Computed values

Within DFT-PBE, a sheet of HfSe2 (P63/mmc) (4 layers) is found to have an electron affinity of 5.64 eV.
The (001) face of rutile germanium oxide (4.3 Å film) was studied in DFT (LDA), where its electron affinity equals 6.62 eV.
Within DFT (r2SCAN), a (100) film of HfO2 (about 12 Å thick) is found to have an electron affinity of 3.46 eV.
Within HSEsol, an atomically thin sheet of HfTeS is found to have an electron affinity of 4.78 eV.
Within HSE06@PBE, the (010) face of Ge2N2O (Cmc21) (11.7 Å film) is found to have an electron affinity of 4.52 eV.
A sheet of GePtS2Se2 (P2/m) (2 layers) was studied in DFT (LDA), where its electron affinity equals 5.11 eV.
Experiment gives InSe (layered, R3m) an electron affinity of 4.45 eV (few layers). An atomically thin sheet of epsilon-indium(II) selenide (2 layers) was studied in PBE+D3(BJ), where its electron affinity equals 4.56 eV.
Within HSE06@PBE, an atomically thin sheet of paraguanajuatite (bismuth triselenide) (2 layers) is found to have an electron affinity of 4.94 eV.
Experimentally, LiI (Fm-3m) has an electron affinity of 1.4 eV. The (110) surface of LiI (Fm-3m) (8.4 Å film) was studied in RPBE, where its electron affinity equals 2.05 eV.
The (11-20) face of ordered HgS0.5Se0.5 (P3m1) (8.7 Å film) was studied in DFT (LDA), where its electron affinity equals 5.09 eV.
Within DFT-PBE, the (110) surface of beta-Y2Si2O7 (C2/m) (16.3 Å film) is found to have an electron affinity of 2.07 eV.
The (11-20) face of B2AsSb (R3m) (8.9 Å film) was studied in DFT-PBE, where its electron affinity equals 4.60 eV.
The (100) face of Cu3In2AlO6 (C2/m) (21.4 Å film) was studied in DFT (LDA), where its electron affinity equals 6.02 eV.
Within DFT-PBEsol, the (100) face of beta-GaAlO3 (C2/m) (17.9 Å film) is found to have an electron affinity of 4.12 eV.
Measurements on In2O3 (Ia-3) find an electron affinity of 4.5 eV. The (0001) face of corundum-type indium sesquioxide (R-3c) (9.8 Å film) was studied in PBE+rVV10L, where its electron affinity equals 5.16 eV.
The (11-20) face of ScZnInO4 (R3m) (5.2 Å film) was studied in DFT (LDA), where its electron affinity equals 4.24 eV.